Calculated properties

* Ta3NbPt [No. 8]: PBEsol heat of formation -0.27 eV/atom
* LaSiAl [No. 194]: HSE06 heat of formation -0.76 eV/atom
* MgHfF6 [No. 225]: PET-MAD-S 1.6 (machine-learned potential) heat of formation -4.01 eV/atom
* RuAl [I41/amd]: HSE06 (remark: doubtful: it includes the strain energy of another functional's geometry) heat of formation -0.42 eV/atom; vs experiment: RuAl (Pm-3m): formation enthalpy -109 kJ/mol (calorimetry)
* ScNbO4 [C2/m]: PBEsol heat of formation -3.18 eV/atom
* Mo2SbP [Pmn21]: PET-MAD-S 1.6 (machine-learned potential) heat of formation -0.22 eV/atom
* Cs2PoBr2Cl4 [I4/mmm]: PBEsol heat of formation -1.41 eV/atom
* TiMo2Se6 [No. 156]: LDA (remark: doubtful: it includes the strain energy of another functional's geometry) heat of formation -0.81 eV/atom
* K3VSe4 [I-43m]: TM heat of formation -1.05 eV/atom
* MgLaIr2Ge2 [No. 164]: PBEsol heat of formation -0.68 eV/atom
* SrCuNiZn2 [No. 63]: PBEsol heat of formation -0.11 eV/atom
* YAuCu [No. 107]: HSE06 heat of formation -0.58 eV/atom
* Li2HgSnTe4 [No. 121]: r2SCAN heat of formation -0.58 eV/atom
* Ba2H3Cl [P-3m1]: mBEEF heat of formation -1.24 eV/atom
* Sc4PdAg3 [P4/mmm]: LDA (remark: doubtful: it includes the strain energy of another functional's geometry) heat of formation -0.45 eV/atom
* Cs2Ag2TiSe4 [C222]: PBEsol heat of formation -0.95 eV/atom